trigonal Li2CaC2O6 (space group P-3) by a learned potential, on a structure that the potential relaxed and DFT didn't => V_MLIP (MLIP-relaxed geometry, not DFT-relaxed) 11.51 Å³ per atom, MLFF formation energy E_form of the MLFF-optimised structure without DFT re-optimisation -2.249 eV/atom, ML-potential decomposition energy (negative if stable, structure relaxed by the potential and not by DFT) 65 meV per atom
orthorhombic RbKCoO3 (space group Cmcm) by r2SCAN+U => formation energy from the elements -1.32 eV/atom
orthorhombic Cs2Te (space group Pnma) by r2SCAN+rVV10 => formation energy from the elements -1.26 eV/atom [measured: formation enthalpy -361.42 kJ/mol (solution calorimetry)]
Zn2InGaO5 (space group P63/mmc) by DFT-r2SCAN => V/N 11.7 Å³ per atom
B3 BeS by DFT-HSE06 => formation energy from the elements -1.20 eV/atom [measured: formation enthalpy -233 kJ/mol (298 K, thermochemical tables)]
K2Te (space group Fm-3m) by a fit to the RPA's screening (on r2SCAN's bands) => inverse screening length 1.04 Å⁻¹
TlOs2VO8 (space group C2) by DFT-r2SCAN => V/N 14.4 Å³ per atom
BeCoF4 (space group I-4), double counting: following, kelvin: 600 by PBEsol+DMFT at 600 K => magnetic-ion share of the DMFT DOS at the gap edge where that share is smaller (0 if gapless or if a wide band sets the gap) 89 %, site-averaged persistent magnetic moment μ_Co in DMFT 2.9 μ_B